First-principles data

## carbon bisulfide (space group Pbcn), at a pressure of 0.5 GPa
optB88-vdW results
mh* (harmonic average over directions): 0.963 m_0

## CdSn₂Se₃ (space group I4/mmm)
DFT-r2SCAN results
ΔHf: -0.48 eV atom⁻¹

## PdSiSe (space group Pca2₁)
PET-MAD-S 1.6 (machine-learned potential) results
remark: without LO-TO splitting
highest Γ-point phonon frequency: 364 cm^-1

## zircon lutetium vanadate, (001) plane strained biaxially by +3%
DFT-HSE06 results
calculated energy band gap: 4.60 eV
experiment: unstrained LuVO4 (I41/amd): band gap = 3.8 eV (single crystal)

## Mo8Ir (space group I4/mmm)
DFT-r2SCAN results
N(E) within ~0.2 eV of EF: 0.928 states/eV per atom

## Au₇AgCuSn₃ (space group Imm2)
DFT-r2SCAN results
mean atomic volume: 18.5 Å³/atom

## Hg3S2Se (space group P63mc), +1% biaxial strain in the (0001) plane
DFT-r2SCAN results
lattice constant a: 4.299 Å
unit-cell parameter c: 20.72 Å
density ρ: 7.458 g/cm³
average nearest-neighbor distance: 2.601 Å
smallest first-neighbour distance of sulfur: 2.580 Å
first-shell S bond distance (max.): 2.598 Å

## ThCuNO (space group P4/nmm)
DFT-PBEsol results
remark: doubtful: the gap is so narrow that the bands may be inverted
average electron effective mass: 0.22 m_0

## HgGaSbTe (space group R3m)
DFT-PBEsol results
ΔHf: -0.13 eV atom⁻¹

## Ag₂CdSiS₄ (space group I4̄2m)
DFT (LDA) results
remark: doubtful: it includes the strain energy of another functional's geometry
ΔHf: -0.51 eV atom⁻¹

## Nb5B6 (space group Cmmm), -1% biaxial strain in the (001) plane
MACE-MPA-0 (machine-learned potential) results
elastic strain energy: 4.193 meV atom⁻¹
avg. in-plane stress (+ = tension): -6.152 GPa

## Ta₈V₃CrIr₄ (space group Pm3̄m)
DFT-r2SCAN results
mean atomic volume: 15.7 Å³/atom

## Li₂MgSnTe₄ (space group I4̄)
PET-OMat-S (machine-learned potential) results
Hill shear modulus: 9.11 GPa
Young's modulus (Voigt–Reuss–Hill average): 24.06 GPa
C11: 28.46 GPa
C12: 17.40 GPa
C13: 19.28 GPa
C33: 33.85 GPa

## TaWSSe₃ (space group P3̄m1), at a pressure of 8 GPa
r2SCAN+D3(BJ) results
N(E) within ~0.4 eV of EF: 0.323 states/eV per atom
Hill shear modulus: 53.56 GPa
Young's modulus (Voigt–Reuss–Hill average): 137.0 GPa
C11: 237.1 GPa
C12: 77.02 GPa
C13: 40.52 GPa

## ordered InSe₁.₂₅S₀.₇₅ (space group Cm), ordered Cm structure with 52% unlike-atom pairs
HSE06+D3 results
mean atomic volume: 25.1 Å³/atom

## MnNi₂P (space group P4/mmm)
DFT-r2SCAN results
magnetic moment: 0.00 μB/atom

## Mg₂AgAlTe₄ (space group I4̄2m), (100) plane strained biaxially by -0.5%
DFT-PBEsol results
mh* (harmonic average over directions): 0.374 m_0
elastic strain energy: 0.204 meV atom⁻¹
avg. in-plane stress (+ = tension): -0.205 GPa

## V2IrNi2Si4 (space group P3m1)
vdW-DF-C09 results
N(E) within ~0.2 eV of EF: 0.534 states/eV per atom
degree of spin polarisation around EF: 39.87 %
maximum spin magnetic moment on a single atom: 0.664 μB

## C3H6N8 (space group P-1)
HSE06+D3(BJ) results
mean atomic volume: 8.6 Å³/atom
experiment: volume = 8.57 Å³/atom (150 K, diffraction)

## Ag₂Zn₂AlGaTe₆ (space group P1)
DFT-HSE06 results
calculated min. direct gap: 1.151 eV
Hill shear modulus: 19.74 GPa
Young's modulus (Voigt–Reuss–Hill average): 51.69 GPa
Voigt-Reuss-Hill Poisson ratio ν_VRH: 0.309
longitudinal wave velocity of the polycrystalline aggregate: 3.598 km s⁻¹
isotropic aggregate VS: 1.891 km s⁻¹

## C₁₄H₈Se₂ (space group Pbca)
HISS results
calculated energy band gap: 3.63 eV

## Cs₄Ca₄AsPSb₂ (space group Ama2)
DFT-HSE06 results
remark: doubtful: it includes the strain energy of another functional's geometry
relative energy vs. I4mm ordering: -7.079 meV atom⁻¹

## HfPdMnGa (space group F4̄3m)
DFT-HSE06 results
N(E) within ~0.2 eV of EF: 0.050 states/eV per atom
Hill shear modulus: 94.16 GPa
Young's modulus (Voigt–Reuss–Hill average): 238.7 GPa
C11: 270.6 GPa
C12: 121.2 GPa
C44: 109.9 GPa

## Al₆S₂OSe₆ (space group Imm2)
DFT-r2SCAN results
ΔHf: -1.27 eV atom⁻¹